Simulation summary

| Crystal | Space group | Case | Method | Remark | Result | measured |
|---|---|---|---|---|---|---|
| InGaN2(010) slab | Pmc21 | 17.5 Å film | PBEsol | - | conduction band minimum below the vacuum level 4.69 eV | - |
| Cu2Sb | P4/nmm | (100) surface, 7.9 Å film | PET-MAD-S 1.6 (machine-learned potential) | - | surface energy σ 0.93 J/m² | - |
| WCu5 | P6322 | - | EAM (force field) | without LO-TO splitting | maximum zone-center phonon frequency (no LO-TO splitting) 264 cm⁻¹ | - |
| OsRuAl4(110) slab | C2/m | 8.8 Å film | PBE | - | calculated band gap 0.00 eV | - |
| BeZn2F6 | C222 | - | PBEsol | doubtful | hole effective mass m_h* harmonically averaged over directions 3.564 m_0 | - |
| CsNaF2 | R-3m | - | vdW-DF-cx | - | electron band mass 0.44 m_0 | - |
| alpha-stannous oxide | - | 2D sheet, 1 layer | LDA | - | cleavage energy E_cl 0.50 J/m² | - |
| BiSbTe3 | C2/m | 2D sheet, 1 layer | PBE0@PBE | - | conduction band minimum below the vacuum level 3.81 eV | - |
| Cr2In(110) slab | I4/mmm | 6.4 Å film | PBEsol | - | work function Φ 4.68 eV | - |
| HgMg2SeTe2(100) slab | Imm2 | 4.5 Å film | PBEsol | - | conduction band minimum below the vacuum level 3.73 eV | - |
| Hf3CN2 | P2/m | S substituting for N (site 1 of 3), 1 in 8 | PBE | doubtful: it includes the strain energy of another functional's geometry | substitution energy E_sub 2.61 eV | - |
| WNi(110) slab | P4/mmm | 9.3 Å film | AM05 | - | work function Φ 3.93 eV | - |
| geversite (platinum diantimonide) | - | (001)-oriented surface, 6.5 Å film | PBE | - | IP 4.58 eV | - |
| Mg2Zn2S3Se | P3m1 | under +1.6% of biaxial strain in the (0001) plane (on the ordered crystal's own axes) | r2SCAN | - | calculated largest eigenvalue gap in the neighborhood of the Fermi level 2.494 eV; calculated energy of the lowest unoccupied state relative to the highest occupied state 2.494 eV | - |
| PdAu2(001) slab | Cmcm | 6.2 Å film | PET-OMat-S (machine-learned potential) | - | surface energy σ 1.13 J/m² | - |
| TiAgZn3P4 | P-43m | neutral titanium-on-phosphorus antisite, 36-atom cell | r2SCAN | - | DOS near E_F (about ±0.4 eV) 0.154 states/eV per atom | - |
| InAlAsSb | R3m | selenium incorporated on the arsenic sublattice, 1 in 7 | PBEsol | - | substitution energy E_sub 0.17 eV | - |
| rock-salt RbCl | Fm-3m | (001) surface, 16.4 Å film | PBEsol | - | conduction band minimum below the vacuum level 1.26 eV | RbCl (Fm-3m): electron affinity = 0.5 eV (film, photoelectric yield with synchrotron radiation) |
| Ti2GeSi3(100) slab | C2 | 6.3 Å film | PBEsol | - | work function Φ 4.28 eV | - |
| Mn2SiGe(100) slab | P21 | 13.7 Å film | LDA | - | total magnetic moment per atom 0.65 μ_B/atom | - |
| WSSe | P-3m1 | chlorine incorporated on the sulfur sublattice, 1 in 8 | HSE03 | - | calculated largest eigenvalue gap in the neighborhood of the Fermi level 0.692 eV; calculated energy of the lowest unoccupied state relative to the highest occupied state 0.000 eV; cell spin magnetic moment 1 μB; largest on-site spin moment 0.209 μB | WSSe (P3m1): optical gap = 1.84 eV (film, 1 layer, photoluminescence band centre) |
| sodium bismuth disulfide(11-20) slab | R-3m | 8.0 Å film | r2SCAN | - | IP 4.94 eV | - |
| Sn3ZnO4 | Pmm2 | 2D sheet, 1 layer | PBE+D3(BJ) | - | electron band mass 0.78 m_0 | - |
| TiPtSi2 | Pm | neutral silicon vacancy (site 1 of 8), 32-atom cell | PBEsol | - | DOS near E_F (about ±0.4 eV) 0.659 states/eV per atom | - |
| Rb2KNaS6 | Cm | - | PBEsol | - | mean clamped-ion dielectric constant 4.432; zero-frequency electronic refractive index (directional average) 2.105 | - |
| Ga5As2Sb3 | - | (100) thin film, about 8 Å thick ({110} on the underlying cubic axes), with P for the outermost As | r2SCAN+rVV10 | - | IP 5.00 eV | - |
| lithium metagermanate | Cmc21 | - | MACE-MPA-0 (machine-learned potential) | - | atomic volume 11.1 A^3/atom | volume = 10.66 Å³/atom (diffraction) |
| Al7GaP4As4 | Pmm2 | germanium incorporated on the arsenic sublattice (next to 4 Al), 25% Ge | revPBE | - | calculated largest eigenvalue gap in the neighborhood of the Fermi level 0.681 eV; calculated energy of the lowest unoccupied state relative to the highest occupied state 0.000 eV | - |
| Mg4Se3S | Pm-3m | antimony incorporated on the sulfur sublattice, 1 in 4 | PBEsol | doubtful: it includes the strain energy of another functional's geometry | substitution energy E_sub 3.56 eV | - |
| Mo4SSe7 | Cm | 2D sheet, 2 layers | r2SCAN+D3(BJ) | doubtful | IP 5.15 eV | - |
| Sc3Al2N5 | Immm | (010) surface, 6.6 Å film | PBEsol | - | conduction band minimum below the vacuum level 3.08 eV | - |
| bcc elemental iron(001) slab | - | 5.7 Å film | PBEsol | - | work function Φ 4.05 eV | work function = 4.68 eV (bcc, single crystal, (001) face) |